{"compound": "ordered MgSn0.5Ge0.5O3", "space_group": "R3", "method": "GGA-PBE", "shear modulus (Hill average) [GPa]": 85.11, "Young's modulus (Hill average) [GPa]": 215.9, "elastic constant C11 [GPa]": 281.9, "elastic constant C12 [GPa]": 113.4, "elastic constant C13 [GPa]": 82.92}
{"compound": "WReO6", "space_group": "P4/mbm", "method": "GGA-PBE", "remark": "doubtful: it includes the strain energy of another functional's geometry", "formation energy [eV/atom]": -1.88}
{"compound": "monoclinic HfO2", "space_group": "P21/c", "method": "GGA-PBEsol", "remark": "doubtful", "hole mass (harmonic mean over directions) [m_e]": 2.604}
{"compound": "Cu3KS2", "space_group": "C2/m", "method": "PET-MAD-S 1.6 (machine-learned potential)", "formation energy [eV/atom]": -0.60}
{"compound": "Mg2SiGeO6", "space_group": "Cm", "method": "HSE06@PBE", "computed smallest direct gap [eV]": 5.269}
{"compound": "GeO8Si2Ti", "space_group": "P-1", "system": "P = 8 GPa", "method": "GGA-PBEsol", "hole mass (harmonic mean over directions) [m_e]": 1.419}
{"compound": "HfVSe2Te2", "system": "sheet, -1% uniaxial strain along a shortest lattice vector", "method": "GGA-PBEsol", "magnetic moment [μB/atom]": 0.23}
{"compound": "HgLu", "space_group": "Pm-3m", "system": "lattice parameters set to LuAu values", "method": "GGA-PBE", "mean distance to the nearest neighbour [Å]": 3.053, "mean distance from the Hg site to its 8 nearest neighbours [Å]": 3.053}
{"compound": "ordered W0.5Mo0.5S1.5Se0.5", "space_group": "P3m1", "system": "+2.4% isotropic strain within the (0001) plane", "method": "GGA-PBEsol", "electron effective mass [m_e]": 0.40}
{"compound": "AsCrCuI", "space_group": "R3m", "method": "GGA-PBE", "volume [Å³/atom]": 22.9}
{"compound": "ScNbSi2", "space_group": "Amm2", "method": "GGA-PBE", "density of states within about 0.2 eV of the Fermi level [states/eV per atom]": 0.706, "mean Fermi velocity [10⁵ m/s]": 3.258}
{"compound": "ordered Hf0.75Ti0.25O2", "space_group": "P-4m2", "method": "HSE", "computed smallest direct gap [eV]": 3.835}
{"compound": "GaP3Y2", "space_group": "P-6m2", "method": "GGA-PBEsol", "volume [Å³/atom]": 20.6}
{"compound": "α-titanium", "space_group": "P6_3/mmc", "experiment": "volume 17.66 Å³/atom (diffraction)", "method": "WC", "volume [Å³/atom]": 16.7}
{"compound": "ordered Mg0.875Zn0.125O", "space_group": "Cmmm", "method": "r²SCAN", "volume [Å³/atom]": 9.3}
{"compound": "cubic perovskite PbSnO3", "space_group": "Pm-3m", "experiment": "PbSnO3 (Fd-3m): band gap 2.8 eV (powder, UV-vis diffuse reflectance)", "method": "GW (G0W0@PBE)", "computed band gap [eV]": 2.19}